| Crystal | Symmetry | System | Functional | Remark | Result | observed |
|---|---|---|---|---|---|---|
| Na3Mn2Cl8 | P-1 | - | r²SCAN+U+rVV10 | - | shear modulus 11 GPa; Young's modulus 28 GPa | - |
| cubic HgPo | Fm$\bar{3}$m | - | DFT-r2SCAN | - | density 11.13 g/cm³; energy above competing phases 85 meV/atom; cohesive energy 1.30 eV/atom; states at Fermi level 0.63 per eV per atom | density 11.1 g/cm³ (halite type) |
| orthorhombic Ni$_{2}$Ir | Cmcm | - | DFT-r2SCAN | - | magnetic moment 0.67 μB/atom | - |
| monoclinic MnSc$_{4}$Se$_{7}$ | Cm | - | DFT-HSE06 | - | calculated band gap 1.00 eV | - |
| hexagonal ErLuIn | P6$_{3}$/mmc | - | DFT-r2SCAN | 4f moments left out; the magnetic order is undecided | magnetic moment 0.14 μB/atom | - |
| La$_{2}$Hf$_{2}$O$_{7}$ pyrochlore | - | temperature: 300, grain: 20, mass of: La, mass: 45.0 | Boltzmann equation in the hybrid HSE06, with La's mass set to 45 | - | mean lattice thermal conductivity in grains of 20 nm at 300 K by the Boltzmann equation in HSE06, with one element's mass changed 1.80 W/(m K) | - |
| monoclinic NaSr$_{2}$AlP$_{3}$ | C2/m | - | r²SCAN+rVV10 | - | bulk modulus 51 GPa | - |
| K2AuP | Cmcm | - | DFT-r2SCAN | - | volume 28.0 Å³/atom | volume 27.90 Å³/atom (diffraction) |
| orthorhombic CaRhAs$_{2}$ | Pnma | - | anisotropic Eliashberg theory in r²SCAN | - | superconducting temperature by anisotropic Eliashberg theory in r2SCAN 0.5 K | - |
| tetragonal LiInTe$_{2}$ | I$\bar{4}$2d | - | HSE06+D3 | - | highest vibration at Γ, without the longitudinal shift, in HSE06 373 cm⁻¹; scattering efficiency of the strongest Raman line above 50 cm⁻¹ in HSE06 2810.5 10⁻⁹ per cm and steradian; share of the strongest Raman line in the spectrum's area, in HSE06 43 %; scattering efficiency of all the Raman lines above 50 cm⁻¹, longitudinal ones aside, in HSE06 6485.8 10⁻⁹ per cm and steradian; frequency of the strongest Raman line in HSE06 123 cm⁻¹ | - |
| tetragonal TbAgSb$_{2}$ | P4/nmm | - | DFT-r2SCAN | 4f moments left out | magnetic moment 0.00 μB/atom | - |
| Y9Al5S21 | R3 | - | DFT-r2SCAN | - | shear modulus 38 GPa; Young's modulus 95 GPa | - |
| CuN3 | I41/amd | (110) surface | r²SCAN+rVV10 | - | surface energy 0.21 J/m2 | - |
| orthorhombic Fe$_{2}$Co$_{5}$Ge | Pbam | - | DFT-r2SCAN | - | shear modulus 70 GPa; Young's modulus 188 GPa | - |
| tetragonal MnCu | P4/mmm | (110)-oriented surface | DFT-r2SCAN | - | work function 4.70 eV | - |
| monoclinic Y$_{2}$FeCrO$_{6}$ | P2$_{1}$/c | - | DFT-r2SCAN | - | formation energy -3.01 eV/atom | - |
| monoclinic YBi$_{3}$S$_{6}$ | P2$_{1}$/m | - | r²SCAN's bands fitted to HSE06's (with spin-orbit coupling) | - | band gap of the bands used, in HSE06 with spin-orbit coupling 1.21 eV | - |
| γ-Ag2WO4 | Fd-3m | gap: HSE06, wavelength: 589, thickness: 500 | r²SCAN with independent particles and HSE06's gap, at long wavelengths | - | long-wave refractive index by independent particles 2.03; long-wave birefringence by independent particles 0.000 | - |
| trigonal SrCrReO$_{6}$ | P312 | - | DFT-r2SCAN | - | formation energy -2.35 eV/atom | - |
| monoclinic Zr$_{3}$ON | C2/m | - | DFT-r2SCAN | - | resistivity at 300 K of a square wire 8 nm wide in r2SCAN 77.1 μΩ cm | - |
| tetragonal Al$_{2}$GeTe | I$\bar{4}$2d | - | QSGW with the vertex | - | band gap by QSGW with the vertex 1.92 eV; least direct gap by QSGW with the vertex 1.92 eV | - |
| monoclinic Pd$_{3}$Bi$_{2}$S$_{2}$ | C2/m | - | r²SCAN+rVV10 | - | magnetic moment 0.00 μB/atom | - |
| orthorhombic Lu$_{2}$Se$_{3}$ | Fddd | - | DFT-r2SCAN | - | electrons' distance to the next band at their edge 0.00 eV; holes' least distance to the next band, among the states near their edge 0.00 eV; hole mass in the lightest direction 0.69 mₑ; hole mass in the heaviest direction 0.79 mₑ; distance from the holes' edge to the other spin's 0.00 eV; holes' distance to the next band at their edge 0.01 eV | - |
| RbSr2Nb3O10 | P4/mmm | - | r²SCAN with the gap of HSE06, with independent particles | - | highest principal refractive index at 450 nm 2.14 | - |